Computed values

r2SCAN predicts that CuHfPd₂ (I4/mmm, tetragonal) has a cell length a of 3.959 Å, a c-axis length of 7.784 Å, a D_calc of 12.38 g/cm^3 and a ⟨dNN⟩ of 2.776 Å.
PBEsol predicts that AgCuS₄Tl₂ (I-4, tetragonal) (remark: metallic, and in good metals electrons carry most of the heat; the lattice part leaves out scattering by electrons, so may be too high) has a lowest optical-branch frequency at the BZ center (negative for an imaginary mode) of 45.57 cm⁻¹, an isotropic average of the lattice thermal conductivity tensor at room temperature of 3.307 W m-1 K-1, a lattice contribution to the thermal conductivity normal to the c axis at room temperature of 3.365 W m-1 K-1, a κL along the c axis at room temperature of 3.191 W m-1 K-1 and an isotropic average of the lattice thermal conductivity tensor at room temperature in the absence of isotopic disorder of 3.316 W m-1 K-1.
MS-B86bl gives AlGaLu₃N₅ (I4mm, tetragonal) (at the lattice parameters of Sc₃GaAlN₅) a theoretical band gap of 0.00 eV.
optB88-vdW gives Ga₂IrSc (Cmcm, orthorhombic) (uniaxially strained by +3% along [010]) a density of states N(E) averaged over approximately EF ± 0.2 eV of 0.639 states/eV per atom.
PBEsol predicts that lead zirconate titanate 50/50 (Pb₂ZrTiO₆) (Cm, monoclinic) (-1.5% biaxial strain parallel to (010)) (remark: without LO-TO splitting) has a highest phonon wavenumber at q = 0 (without LO–TO splitting) of 753 cm⁻¹.
HSE06 predicts that Ti3MoAl2C2 (P3m1) has a theoretical band gap of 0.00 eV.
r2SCAN+D4 predicts that Bi₄ClI₃Te₄ (Cm, monoclinic) has a theoretical band gap of 1.40 eV.
AM05 predicts that N₄Nb₃O₄Ta (Cm, monoclinic) has a conduction-band effective mass of 1.39 mₑ.
HSE06 predicts that Cu₂LaO₂Te₂Y (P4mm, tetragonal) has a bulk modulus K of 74 GPa.
LAK gives NiSiTa (F-43m, cubic) (pressure: 15 GPa) a density of states N(E) averaged over approximately EF ± 0.2 eV of 0.621 states/eV per atom and a mean magnitude of the group velocity on the Fermi surface of 4.276 10⁵ m/s.
MACE-MPA-0+D3(BJ) (machine-learned potential) predicts that AgGaSe2 (P42/m) has an atomic volume of 28.7 Å^3/atom. In experiments on AgGaSe2 (I-42d), the volume is 24.26 Å³/atom (diffraction).
WC gives wurtzite cadmium(II) sulfide (P6₃mc, hexagonal) (uniaxially strained by -1% along [0001]) a theoretical lowest direct bandgap of 1.036 eV. As measured, unstrained CdS (P63mc) has a band gap of 2.4 eV (bulk).
r2SCAN predicts that GeSn (Pmna, orthorhombic) has a cell length a of 4.315 Å, a cell length b of 8.719 Å, a c-axis length of 6.101 Å, a D_calc of 5.536 g/cm^3, a ⟨dNN⟩ of 2.570 Å and a shortest Sn–neighbor distance in the first coordination shell of 2.654 Å.
HSE06 gives lutetium(III) oxide (Lu₂O₃) (Pnma, orthorhombic) a theoretical lowest direct bandgap of 4.418 eV. Experimentally, Lu2O3 (Ia-3) has a band gap of 5.5 eV (optical edge).
r2SCAN predicts that Nb₂Pd₃Pt₃ (C222, orthorhombic) has a density of states N(E) averaged over approximately EF ± 0.4 eV of 0.491 states/eV per atom, a largest normal-mode wavenumber at the simulation cell's Brillouin-zone center of 212.4 cm⁻¹ and an energy of mixing ΔE_mix (reference states: NbPd₃ and NbPt₃, both in space group I4/mmm) of -17.94 meV/atom.
WC gives Rb2LuGaBr6 (R-3) a conduction-band effective mass of 0.65 mₑ.
SevenNet-l3i5 (machine-learned potential) gives Mg₃S₂Se (Cc, monoclinic) a ΔHf of -1.36 eV atom⁻¹.
HSE06 gives C₂N₂TaTi₃ (P4/mmm, tetragonal) (remark: doubtful: it includes the strain energy of another functional's geometry) a ΔHf of -1.36 eV atom⁻¹.
rigid-ion Morse (force field) predicts that MgZn2O3 (I-4m2) (at 2 GPa) has an atomic volume of 11.6 Å^3/atom.
r2SCAN gives CsF₆RbSn₂ (Pm, monoclinic) (at the lattice parameters of CsRbGe₂F₆) (remark: without LO-TO splitting) a highest phonon wavenumber at q = 0 (without LO–TO splitting) of 513 cm⁻¹.
PBEsol predicts that AgBeCuGeS₄ (I-4, tetragonal) (at the lattice parameters of BeCuAgGeSe₄) has a theoretical band gap of 0.00 eV.
r2SCAN+SOC gives C₂NbW (P31m, trigonal) a density of states N(E) averaged over approximately EF ± 0.4 eV of 0.307 states/eV per atom.
PBEsol gives hcp Ba (P63/mmc) a cell length a of 4.336 Å, a c-axis length of 7.098 Å, a D_calc of 3.947 g/cm^3 and a ⟨dNN⟩ of 4.336 Å. Experiment gives Ba (Im-3m) a density of 3.62 g/cm³ (298 K).
r2SCAN+rVV10 predicts that MoNbS₄ (Amm2, orthorhombic) has a density of states N(E) averaged over approximately EF ± 0.2 eV of 0.443 states/eV per atom.
PBEsol predicts that Ti2PdAu (Fm-3m) has a ΔHf of -0.40 eV atom⁻¹.
HSE06 gives Ag₂SrTe₂ (Fmmm, orthorhombic) a cell length a of 4.299 Å, a c-axis length of 15.13 Å, a D_calc of 6.634 g/cm^3, a ⟨dNN⟩ of 3.039 Å and an average distance from Ag to its 8 nearest neighbors of 2.977 Å.
LDA predicts that In2Al2PSb3 (P3m1) has an atomic volume of 28.6 Å^3/atom.
MACE-MPA-0 (machine-learned potential) predicts that Al₅Ir₄Ti (P4/mmm, tetragonal) has a ΔHf of -0.84 eV atom⁻¹.
PBEsol predicts that AlN₂Sc (R-3m, rhombohedral) (pressure: 8 GPa) (remark: without LO-TO splitting) has a highest phonon wavenumber at q = 0 (without LO–TO splitting) of 708 cm⁻¹.
HSE06 predicts that MnZn₄Zr (F-43m, cubic) has an atomic volume of 16.0 Å^3/atom.
PBEsol gives InN₂Y (I-42d, tetragonal) a ΔHf of -0.77 eV atom⁻¹.
PBEsol predicts that CTi₂ (P-3m1, trigonal) has an atomic volume of 12.9 Å^3/atom.